Computed values

When the (100) face of orthorhombic ordered Hg0.4Zn0.6Se [Imm2] (thickness t = 6.2 Å) is calculated with HSE, the calculated band gap is 2.2 eV.

When the point defect Pb_In (site 3 of 3) in orthorhombic GaIn4Ag3Ba2 [C222] (1-in-12 replacement) is calculated with r²SCAN, the substitution energy is 0.1 eV.

When VPd3 [Pm-3m] is calculated with DFT-LDA, the density of states within about 0.4 eV of the Fermi level is 1.067 states/eV per atom, the spin polarisation near the Fermi level is 69.50 % and the largest spin moment on one atom is 1.172 μB.

We ran BEEF-vdW on the (0001) surface of Ag8Cu [P-31m] (6.9 Å film) and found that its calculated band gap is 0.0 eV.

We ran HSE03 on the (110) face of tetragonal CuRhTi [I4mm] (thickness t = 4.4 Å) and found that its work function is 4.4 eV.

When the point defect V_O^0 in tetragonal LiGaO2 (lithium gallium oxide) [I-42d] (32-atom simulation cell) is calculated with HSE, the calculated widest gap near the Fermi level is 4.038 eV and the calculated gap between filled and empty levels is 4.038 eV. In the lab, undoped LiGaO2 (Pna21) shows a band gap of 5.6 eV (powder, optical band gap).

We ran GGA-PBEsol on MgZn2Cd3SeSTe4 [Cm] and found that its hole mass (harmonic mean over directions) is 0.197 m_e and its energy of mixing from Mg3Cd3SeSTe4 and Zn3Cd3SeSTe4 in the Cm structure is 7.195 meV/atom.

We ran AM05 on monoclinic ZrHfCa2Sb4 [P2/m] and found that its density of states within about 0.4 eV of the Fermi level is 0.282 states/eV per atom.

When the (001) surface of Cd2SiO4 [Fddd] (14.8 Å film) is calculated with MS-B86bl, the electron affinity is 4.9 eV.

We ran HSE on the point defect Cr_W in a sheet of ordered W0.5Mo0.5Te2 (1-in-6 replacement) and found that its ionization potential is 5.2 eV.

When the point defect H_i^0 in rhombohedral ordered Ga0.5Al0.5Bi [R3m] (28-atom simulation cell) is calculated with r²SCAN, the density of states within about 0.4 eV of the Fermi level is 0.115 states/eV per atom.

When triclinic HfSe2I2 [P-1] is calculated with vdW-DF, the hole mass (harmonic mean over directions) is 1.196 m_e.

We ran GGA-PBEsol on trigonal Al3MgSrSi [P3m1] and found that its density of states within about 0.4 eV of the Fermi level is 0.364 states/eV per atom.

When the point defect Ge_Al in tetragonal Al2CdTe4 [P-42m] (1-in-8 replacement) is calculated with rev-vdW-DF2 (remark: doubtful: it includes the strain energy of another functional's geometry), the substitution energy is 1.5 eV.

When orthorhombic Ga2ZnY9 [Cmmm] is calculated with GGA-PBEsol, the longitudinal speed of sound in a polycrystal is 4.066 km/s, the transverse speed of sound in a polycrystal is 2.303 km/s and the elastic Debye temperature is 255.1 K.

When S substituting for F in LiBiF4 [I41/a] (1 in 16) is calculated with GGA-PBEsol, the net spin moment of the cell is 1 μB and the largest spin moment on one atom is 0.654 μB.

We ran TM on the point defect Pb_Ti in monoclinic Au4Ti [C2/m] (1-in-6 replacement) and found that its density of states within about 0.4 eV of the Fermi level is 0.510 states/eV per atom.

When a (010) film of GaAl2N3 (about 14 Å thick ({110} on the underlying cubic axes)) is calculated with r²SCAN, the ionization potential is 6.0 eV.

When the point defect Sn_Al (site 3 of 4) in monoclinic Al4In3AsSb6 [Cm] (1-in-12 replacement) is calculated with r²SCAN, the lattice constant a is 7.736 Å, the lattice constant b is 4.467 Å, the lattice constant c is 25.53 Å, the mean distance from the doped site to its 4 nearest neighbours is 2.875 Å and the change in volume per atom is 1.494 %.

When the (010) face of monoclinic YNbO4 (yttrium orthoniobate) [P2/c] (thickness t = 10.8 Å) is calculated with r²SCAN, the ionization potential is 7.3 eV.

We ran DFT-LDA on the point defect Te_Se (site 3 of 3) in triclinic W2Nb2S5Se3 [P1] (1-in-6 replacement) (remark: doubtful: it includes the strain energy of another functional's geometry) and found that its substitution energy is 0.8 eV.

When the (100) face of tetragonal InMgCa [P4/nmm] (thickness t = 17.8 Å) is calculated with HISS (remark: doubtful), the density of states within about 0.2 eV of the Fermi level is 0.394 states/eV per atom.

When monoclinic Ag9Cu2Ti16 [C2/m] (large pair separation) is calculated with GGA-PBEsol, the density of states within about 0.4 eV of the Fermi level is 0.888 states/eV per atom and the interaction energy of the pair (negative for attraction) is 0.062 eV.

We ran GGA-PBEsol on RuPb8 [P-62m] and found that its density of states within about 0.4 eV of the Fermi level is 0.536 states/eV per atom, its shear modulus (Hill average) is 11.39 GPa, its Young's modulus (Hill average) is 31.72 GPa, its elastic constant C11 is 59.54 GPa, its elastic constant C12 is 42.68 GPa and its elastic constant C13 is 43.53 GPa.